Calculated properties

Ru2SiV in Fm-3m, #225, under an applied pressure of 7.5 GPa | DFT-PBEsol (remark: not the ground state) | total magnetic moment per atom: 0.19 μB/atom
AlB2GaP4 in Pm, #6, ε_biax = -0.8% in the (100) plane | DFT-HSE06 | calculated Eg (direct): 1.213 eV | energy relative to the unstrained structure: 1.819 meV per atom | mean in-plane normal stress in the tension-positive convention: -2.323 GPa
CaNiZn in Imma, #74 | DFT-r2SCAN | volume per atom: 17.1 Å³ per atom
PtW in P4/nmm, #129 | PET-OMAD-S (machine-learned potential) | formation energy from the elements: -0.18 eV/atom
YScIn2N4 in P4mm, +1% biaxial strain in the (001) plane | DFT-HSE06 | relative change in the (001) interplanar spacing: -0.810 %
CrMoS8Sn2 in P3m1, #156 | rVV10 (remark: not the ground state; doubtful: two programs disagree under rVV10) | volume per atom: 20.7 Å³ per atom
Ca2Hf3Ir4Zr in C222, #21 | DFT (LDA) (remark: doubtful: it includes the strain energy of another functional's geometry) | formation energy from the elements: -0.71 eV/atom
Cd2Al2Se3Te2 in P-3m1, on the lattice of Mg2Al2Se3Te2 | rVV10 (remark: without LO-TO splitting) | highest-frequency Γ mode without LO–TO splitting: 444 cm⁻¹
Li3Cu in Fm-3m | rMS-RPBEl | formation energy from the elements: 0.04 eV/atom
Sc2S2Te in P-3m1 | DFT-PBEsol (remark: doubtful) | εs: 25.4
Co5Al in Amm2 | DFT-r2SCAN | total magnetic moment per atom: 1.41 μB/atom
MnNaO2 in P2/c, #13 | DFT-r2SCAN | maximum site-projected spin moment: 3.373 Bohr magnetons; vs experiment: MnNaO2 (C2/m): ordered moment = 2.92 μB (for Mn, neutron powder diffraction)
MgO3Zn2 in I4/mmm, #139, ε_biax = +0.75% in the (001) plane | PET-MAD-S 1.6 (machine-learned potential) | energy relative to the unstrained structure: 0.891 meV per atom | mean in-plane normal stress in the tension-positive convention: 1.949 GPa
BaTaN2 in R-3m | HISS | calculated E_gap: 0.00 eV
PbO in P63/mmc | DFT-r2SCAN | volume per atom: 17.9 Å³ per atom; vs experiment: PbO (P4/nmm): volume = 19.64 Å³/atom (diffraction)
YVN2 in R-3m | DFT-HSE06 | density of states within about 0.2 eV of the Fermi energy: 0.168 states/eV per atom | average electron speed at the Fermi level: 2.884 10⁵ m/s | VRH shear modulus G: 151.2 GPa | modulus of elasticity (Hill average): 368.1 GPa | elastic stiffness c11: 376.6 GPa | elastic stiffness c12: 123.5 GPa
MgMnPd4Au2N2 in I4/mmm | DFT-r2SCAN (remark: not the ground state) | density of states within about 0.2 eV of the Fermi energy: 0.326 states/eV per atom | near-EF spin polarization: 0.92 % | maximum site-projected spin moment: 3.333 Bohr magnetons
NiAu4Ag in P4/mmm | PBEsol+DMFT | maximum long-time d-shell magnetic moment in the paramagnetic phase: 0.378 Bohr magnetons | largest instantaneous d-electron local moment: 1.002 Bohr magnetons | mass enhancement m*/m: 1.740
In3PS3 in Cm | DFT-r2SCAN | avg. NN distance at the P site (4 neighbors): 2.539 Å
Y2Sc2Sn2N in I4/mmm | HISS | density of states within about 0.2 eV of the Fermi energy: 0.696 states/eV per atom
Ca2CdZnO4 in I-42m | PET-OMat-S (machine-learned potential) (remark: doubtful: it relaxed to a cell whose proportions differ from the given one's by over 8%) | bulk elastic modulus: 87 GPa
Mg3NbIr4 in P4/mmm | DFT (LDA) | calculated E_gap: 0.00 eV
Ga3Hf5O3Zr in Cm, #8 | DFT-PBEsol | bulk elastic modulus: 158 GPa
AlCY in Cmcm, #63 | DFT-PBEsol | intrinsic resistivity at 300 K: 20.4 uOhm cm